Computed values

At the PBEsol level, CuNiSr₂ [R3m, #160] (remark: without LO-TO splitting) shows an ω_max(Γ) of 211 cm⁻¹. According to vdW-DF-cx, L12 Ir₃Ta (at 2 GPa) (remark: without LO-TO splitting) has an ω_max(Γ) of 186 cm⁻¹. At the rev-vdW-DF2 level, AsSeCl [P6₃mc, #186] (remark: without LO-TO splitting) shows an ω_max(Γ) of 285 cm⁻¹. At the r2SCAN level, YCdRbF₆ [P312, #149] (in the RbCdBiF₆ lattice) (remark: without LO-TO splitting) shows an ω_max(Γ) of 441 cm⁻¹. According to GFN1-xTB (tight binding), Ge2Sn5Si [Cmm2] (+1.5% biaxial strain in the (001) plane) (remark: doubtful: it relaxed to a cell whose proportions differ from the given one's by over 8%; without LO-TO splitting) has an ω_max(Γ) of 366 cm⁻¹. According to MACE-MPA-0 (machine-learned potential), caesium niobate [R3m, #160] (in the TlNbO₃ lattice) (remark: without LO-TO splitting) has an ω_max(Γ) of 581 cm⁻¹. Measurements on Cs2PdCl6 (Fm-3m) find a highest zone-centre phonon of 338 cm⁻¹ (powder, far-infrared ATR peak). At the PBEsol level, cesium hexachloropalladate [Fm3̄m, #225] (remark: without LO-TO splitting) shows an ω_max(Γ) of 338 cm⁻¹. At the PBEsol level, Al₃Ru₂Ti [Pm, #6] (remark: without LO-TO splitting) shows an ω_max(Γ) of 435 cm⁻¹. According to SevenNet-0 (machine-learned potential), Ga6P2As3Sb [P-4m2] (remark: without LO-TO splitting) has an ω_max(Γ) of 324 cm⁻¹. At the PBEsol level, CdZn3S3Te [P3m1] (at 2 GPa) (remark: without LO-TO splitting) shows an ω_max(Γ) of 345 cm⁻¹. At the SevenNet-l3i5 (machine-learned potential) level, W₃TiTa [I4mm, #107] (remark: without LO-TO splitting) shows an ω_max(Γ) of 230 cm⁻¹. At the GAM level, BiCa₃BrCl₂ [P4/mmm, #123] (remark: without LO-TO splitting) shows an ω_max(Γ) of 225 cm⁻¹. According to LDA, Pb3SnSe4 [R-3m] (-1% biaxial strain in the (0001) plane) (remark: without LO-TO splitting) has an ω_max(Γ) of 163 cm⁻¹. At the PET-MAD-S 1.6 (machine-learned potential) level, ordered Mg₀.₂Cd₀.₂Hg₀.₆S [R3m, #160] ((101̄0) biaxial strain, ε = -3%) (remark: without LO-TO splitting) shows an ω_max(Γ) of 369 cm⁻¹. At the HSE06 level, ordered Mg₀.₄Cd₀.₆S₀.₆Se₀.₄ [R3m, #160] ((0001) biaxial strain, ε = -3%) (remark: without LO-TO splitting) shows an ω_max(Γ) of 376 cm⁻¹. According to PBEsol, Pd₅Pt [P6̄m2, #187] (remark: without LO-TO splitting) has an ω_max(Γ) of 222 cm⁻¹.